Q: What does DFT-HSE06 give for Rb2RuClBr5 (space group I4mm)?
A: The cell volume per atom is 33.1 Å^3/atom.

Task: estimate the DFT-r2SCAN result for NaLiPd3O4 (space group Imm2).
Answer: cell volume per atom 11.9 Å^3/atom

Q: What does DFT-r2SCAN give for BeMn3Se4 (space group R3m) (same cell size and shape as BeZn3Se4)?
A: The magnetic moment per atom is 1.87 μ_B/atom.

Q: What does DFT (LDA) give for Zn2Sb (space group P6_3/mmc) (remark: doubtful: the cell is unstable against strain in DFT)?
A: The C11 is 65.80 GPa, the C12 is 114.2 GPa, the C13 is 51.02 GPa, the C33 is 97.07 GPa and the C44 is 10.42 GPa.

Q: What does DFT-HSE06 give for Cs2NaIrO6 (space group Fm-3m)?
A: The computed minimum direct energy gap is 1.486 eV.

Task: estimate the DFT-PBEsol result for LaPtZn (space group P-6m2).
Answer: bulk modulus K 92 GPa

Q: What does DFT-HSE06 give for ZrRuNiMg (space group F-43m) (remark: without LO-TO splitting)?
A: The highest optical phonon frequency at Γ is 307 cm⁻¹.

Q: What does MACE-MPA-0 (machine-learned potential) give for KNaTl2Cl4 (space group P2/m) (remark: without LO-TO splitting)?
A: The highest optical phonon frequency at Γ is 158 cm⁻¹.

Task: estimate the optB88-vdW result for Rb2KInI2Br2 (space group P2/m).
Answer: computed bandgap 2.99 eV

Q: What does DFT-PBEsol give for Li2SnF6 (space group P-31m)?
A: The cell volume per atom is 10.8 Å^3/atom.

Task: estimate the DFT-PBEsol result for LaPdAsF (space group P4/nmm).
Answer: lowest optical-branch frequency at the BZ center (negative for an imaginary mode) 73.81 cm⁻¹

Q: What does DFT-PBEsol give for Ti2Pt2Ni2InAl (space group P-4m2) (under 9 GPa)?
A: The lowest optical-branch frequency at the BZ center (negative for an imaginary mode) is 78.75 cm⁻¹.

Q: What does MACE-MPA-0 (machine-learned potential) give for MgHg3S2Te2 (space group R3m) ((0001) in-plane biaxial strain of +2%)?
A: The cell volume per atom is 32.4 Å^3/atom.

Q: What does LDA (VWN) give for SrGeS2 (space group R-3m) (remark: doubtful)?
A: The hole conductivity effective mass (directional harmonic mean) is 0.524 m_e.

Q: What does DFT-r2SCAN give for SrCa2Te3 (space group P-3m1)?
A: The cell volume per atom is 34.3 Å^3/atom.

Q: What does PET-MAD-S 1.6 (machine-learned potential) give for BaHfN2 (space group I-42d) (remark: without LO-TO splitting)?
A: The highest optical phonon frequency at Γ is 814 cm⁻¹.

Q: What does optPBE-vdW give for In3AlP2As2 (space group Amm2) (+1.5% [001] uniaxial strain) (remark: without LO-TO splitting)?
A: The highest optical phonon frequency at Γ is 343 cm⁻¹.

Task: estimate the DFT (LDA) result for Ni2AuCu (space group P4/mmm).
Answer: magnetic moment per atom 0.17 μ_B/atom

Task: estimate the PET-OMAD-S (machine-learned potential) result for Zn2STe (space group P3m1).
Answer: cell volume per atom 23.5 Å^3/atom

In the lab, Si0.75Ge0.25 (diamond-type random alloy, Fd-3m) shows a highest zone-centre phonon of 502 cm⁻¹ (film, 300 K, Raman scattering).
Q: What does PET-OMat-S (machine-learned potential) give for GeSi3 (space group P2/m) ((010) in-plane biaxial strain of -1%) (remark: without LO-TO splitting)?
A: The highest optical phonon frequency at Γ is 497 cm⁻¹.

Q: What does DFT-r2SCAN give for SiGeO4 (space group Cc) ((001) in-plane biaxial strain of +1.6%)?
A: The computed minimum direct energy gap is 5.407 eV.

Task: estimate the PBEsol+D3(BJ) result for Ba2HfSe4 (space group I4/mmm) (+1% biaxial strain in the (001) plane).
Answer: E_strained − E_unstrained 2.386 meV per atom and ⟨σ_∥⟩ (tension positive) 1.270 GPa

Task: estimate the DFT-HSE06 result for Cu2InGa (space group P4/mmm) (same cell size and shape as Ir2InGa).
Answer: lowest optical-branch frequency at the BZ center (negative for an imaginary mode) 83.28 cm⁻¹

Q: What does DFT-r2SCAN give for Pb6ZnTe7 (space group I4/mmm)?
A: The cell volume per atom is 33.6 Å^3/atom.